DFT (PBEsol) run on AgNi2VS4 in P-42m, -1% biaxial strain in the (001) plane finished: net magnetization = 0.2 μB/atom
DFT (PBEsol) run on Ga3NbMn4 in I4/mmm, tetragonal finished: net magnetization = 0.7 μB/atom
DFT (PBEsol) run on FeSc3O6 in R-3, rhombohedral (remark: not the ground state) finished: net magnetization = 0.5 μB/atom
HISS run on L12 FePd3 in Pm-3m, -2.4% uniaxial strain along [110], other dimensions held (remark: doubtful: the run may have ended in a false, metastable or unconverged electronic or spin state) finished: net magnetization = 1.2 μB/atom; vs expt.: unstrained FePd3 (Cu3Au type, Pm-3m): saturation moment per atom = 1.1 μB (atomically ordered, low temperature)
r2SCAN+rVV10 run on ordered TiS0.75Se0.25Te in P3m1, trigonal, using the Mo4S3SeTe4 cell parameters finished: net magnetization = 0.1 μB/atom
r2SCAN meta-GGA run on PbCoNb in P-62m, hexagonal finished: net magnetization = 0.4 μB/atom
N12 run on VNiCoGa in F-43m finished: net magnetization = 0.2 μB/atom
DFT (PBEsol) run on GaRh2U2 in P4/mbm, tetragonal finished: net magnetization = 0.5 μB/atom
DFT-LDA run on Ce2STeH2 in P-3m1, trigonal finished: net magnetization = 0.3 μB/atom
HSE06 hybrid DFT run on RhCo2 in Fd-3m finished: net magnetization = 1.6 μB/atom
HSE06 hybrid DFT run on MnPt3Ni4 in P4/mmm, -1% biaxial strain in the (001) plane (remark: not the ground state) finished: net magnetization = 1.1 μB/atom
DFT (PBEsol) run on Cd2CuV in P4/mmm, tetragonal finished: net magnetization = 0.0 μB/atom
WC run on Mn3Si in Pm-3n, on the lattice of Mo3Si finished: net magnetization = 2.0 μB/atom
HSE06 hybrid DFT run on C38-type manganese aluminum germanide, under uniaxial strain of +1% in the [100] direction, other dimensions fixed finished: net magnetization = 1.2 μB/atom; vs expt.: unstrained MnAlGe (Cu2Sb type, P4/nmm): saturation moment per atom = 0.567 μB
DFT (PBEsol) run on PdMnSb4 in P2/m, monoclinic, spin spiral, turn angle 90° finished: net magnetization = 0.0 μB/atom
HSE06 hybrid DFT run on CrBaS2 in P4/nmm, tetragonal, +3% (001) biaxial strain finished: net magnetization = 1.0 μB/atom
DFT (PBEsol) run on TaNb2CrN4 in R3m finished: net magnetization = 0.1 μB/atom
r2SCAN meta-GGA run on AlCoSc2 in P4/mmm, tetragonal finished: net magnetization = 0.2 μB/atom
WC run on Ni4PtFe3 in Pmmm, orthorhombic, +1% [100] uniaxial strain finished: net magnetization = 1.4 μB/atom
DFT (PBEsol) run on Fe3Sn2 in R-3m, +1% uniaxial strain along [0001] finished: net magnetization = 1.2 μB/atom; vs expt.: unstrained Fe3Sn2 (R-3m): net moment = 1.18 μB/atom (roughly, at 5 K)
DFT (PBEsol) run on CrHfZrC in P-6m2, hexagonal, using the ZrWCrC cell parameters finished: net magnetization = 0.0 μB/atom
DFT (PBEsol) run on MnAuCu in I4mm finished: net magnetization = 1.3 μB/atom
SCAN+rVV10 run on Ru2Ir9Co in P4/mmm finished: net magnetization = 0.2 μB/atom
MS2 run on D019 Fe3Ge in P6_3/mmc, hexagonal finished: net magnetization = 1.6 μB/atom; vs expt.: net moment = 1.5 μB/atom (by magnetisation measurements)